According to rSCAN, Br6Na2Te in Fm-3m, no. 225 has a hole effective mass (harmonic mean over directions) of 1.409 m0.
At the HISS level, rhombohedral barium metatitanate in R3m, no. 160 (-0.8% biaxial strain in the (11-20) plane) shows a theoretical electronic band gap of 4.55 eV. When unstrained BaTiO3 (perovskite, P4mm) is measured, the band gap is 3.22 eV.
At the DFT (r2SCAN) level, ordered In0.2Ga0.8P0.4As0.6 in R3m, no. 160 shows a lowest ω_opt(Γ) (< 0 if imaginary) of 43.65 cm⁻¹, a lattice thermal conductivity (κxx + κyy + κzz)/3 at 300 K of 26.89 W/(m·K), a phonon thermal conductivity perpendicular to the c-axis at 300 K of 30.46 W/(m·K) and an average lattice thermal conductivity of the isotopically pure crystal at 300 K of 27.37 W/(m·K).
At the DFT (PBEsol) level, Mo4Pd in Fmmm, no. 69 shows a density ρ of 10.76 g/cm^3, a nearest-neighbor distance averaged over all atoms of 2.682 Å, a lattice constant a of 3.193 Å, a cell parameter along the b axis of 4.311 Å, a c lattice constant of 21.98 Å and an average distance from the Mo site to its 14 nearest neighbors of 2.880 Å.
At the SCAN+rVV10 level, B6Nb2W in R-3m, no. 166 shows a ΔHf of -0.48 eV atom⁻¹.
At the hybrid DFT (HSE06) level, Al2Pt4TiY in P-6m2, no. 187 (on the lattice of YScPt4Al2) shows a theoretical electronic band gap of 0.00 eV.
According to WC, ordered Mg0.5Zn0.5O in R3m, no. 160 (at 10 GPa) has a mean atomic volume of 11.2 Å^3/atom.
At the r2SCAN+rVV10 level, Hf3Se in Cmcm, no. 63 shows a ΔHf of -0.67 eV atom⁻¹.
According to AM05, Al2PdZr in Cmcm, no. 63 has an average DOS within approximately ±0.2 eV of the Fermi level of 0.431 states/eV per atom.
According to DFT (PBEsol), ordered CsAuZn0.5Hg0.5Te2 in C222, no. 21 has a me* of 0.27 m0.
According to DFT (LDA), In2GaAl2As5 in I-4m2 has a ΔHf of -0.33 eV atom⁻¹.
According to HISS, rubidium tellurite in P321, no. 150 (+1.5% biaxial strain in the (0001) plane, other dimensions held) has a theoretical electronic band gap of 5.32 eV.
At the DFT (r2SCAN) level, AlCdGaSe2Te2 in C2, no. 5 shows an ε(0) of 9.9.
According to LAK, Ba2O6ScSn in Fm-3m, no. 225 has a mean atomic volume of 14.8 Å^3/atom.
At the DFT (r2SCAN) level, SrCuGe in P63/mmc (+1.6% biaxial strain in the (11-20) plane) shows an average DOS within approximately ±0.2 eV of the Fermi level of 0.671 states/eV per atom, an E_strain of 3.375 meV per atom and an average in-plane stress (tensile positive) of 1.454 GPa.
According to MACE-MPA-0 (machine-learned potential), Ba3SiSe2S2O in Cm has a mean atomic volume of 29.7 Å^3/atom.
At the DFT (PBEsol) level, ordered Sn0.125Ge0.125Si0.75 in Amm2, no. 38 shows a ΔHf of 0.08 eV atom⁻¹.
According to AM05, AsC2Hf4Se in P-6m2, no. 187 (remark: doubtful: it includes the strain energy of another functional's geometry) has a ΔHf of -1.15 eV atom⁻¹.
According to vdW-DF-cx, hydrogen bromide phase III (at 1 GPa) has a theoretical Eg^dir of 4.938 eV.
At the PET-OMat-S (machine-learned potential) level, MgYCu2Si2 in P-3m1 shows a bulk modulus B0 of 91 GPa.
At the DFT (r2SCAN) level, AgAl3Ti2 in R-3m, no. 166 shows a lowest ω_opt(Γ) (< 0 if imaginary) of 102.0 cm⁻¹.
At the revTPSS level, Li5Pd in P-62m, no. 189 (on the lattice of Mg5Pd) shows a theoretical electronic band gap of 0.00 eV.
At the HSEsol level, MoZn4Zr in F-43m, no. 216 (+1% biaxial strain in the (111) plane) shows a theoretical electronic band gap of 0.00 eV.
According to MS0, InLa2Si2 in Immm, no. 71 (remark: doubtful: it includes the strain energy of another functional's geometry) has a ΔHf of -0.58 eV atom⁻¹.
At the WC level, delta-AuSn in P63/mmc shows a mean atomic volume of 22.6 Å^3/atom. When it is measured, the volume is 22.35 Å³/atom (diffraction).
At the DFT (PBEsol) level, IrPt2Zn in P4/mmm, no. 123 shows a product of resistivity and electron mean free path, averaged over directions of 7.278 10⁻¹⁶ Ω m², a ρλ figure of merit for basal-plane transport of 7.370 10⁻¹⁶ Ω m², a ρλ figure of merit for c-axis transport of 7.100 10⁻¹⁶ Ω m², a VRH Poisson's ratio of 0.340, a longitudinal sound velocity vl (polycrystalline) of 4.566 km s⁻¹ and an aggregate shear-wave velocity VS of 2.250 km s⁻¹.
At the PBEsol on HSE06 bands+SOC level, ordered AlP0.5As0.5 in P-4m2, no. 115 (at 4 GPa) shows a spherically averaged electron mobility μn (300 K) of 810.0 cm2/V·s, an in-plane (basal) electron mobility at 300 K of 679.0 cm2/V·s, an electron mobility (∥ c, 300 K) of 1072 cm2/V·s, a hole mobility μh at 300 K (averaged over directions) of 179.4 cm2/V·s and an in-plane (ab) hole mobility at 300 K of 187.2 cm2/V·s.
According to MACE-MPA-0+D3(BJ) (machine-learned potential), Br6CdIrRb in P312, no. 149 has a ΔHf of -1.04 eV atom⁻¹.
At the hybrid DFT (HSE06) level, L12 Pt3Sn shows an average DOS within approximately ±0.4 eV of the Fermi level of 0.240 states/eV per atom and a maximum zone-centre vibrational frequency of the computational cell of 182.2 cm⁻¹.
At the DFT (r2SCAN) level, In3Ga5Sb8 in P3m1 shows a lowest ω_opt(Γ) (< 0 if imaginary) of 20.67 cm⁻¹, a lattice thermal conductivity (κxx + κyy + κzz)/3 at 300 K of 10.73 W/(m·K), a phonon thermal conductivity perpendicular to the c-axis at 300 K of 12.27 W/(m·K), a c-axis κ_lat at 300 K of 7.647 W/(m·K) and an average lattice thermal conductivity of the isotopically pure crystal at 300 K of 10.86 W/(m·K).
At the DFT (r2SCAN) level, chalcopyrite ZnSiP2 in I-42d (+1.5% biaxial strain in the (001) plane, other dimensions held) shows a nearest-neighbor distance averaged over all atoms of 2.301 Å, a smallest first-neighbour distance of zinc of 2.391 Å and a largest Zn–ligand distance in the first coordination shell of 2.391 Å.
At the r2SCAN+D3(BJ) level, Al2B in P63/mmc (on the lattice of Al2C) shows an average DOS within approximately ±0.2 eV of the Fermi level of 0.289 states/eV per atom.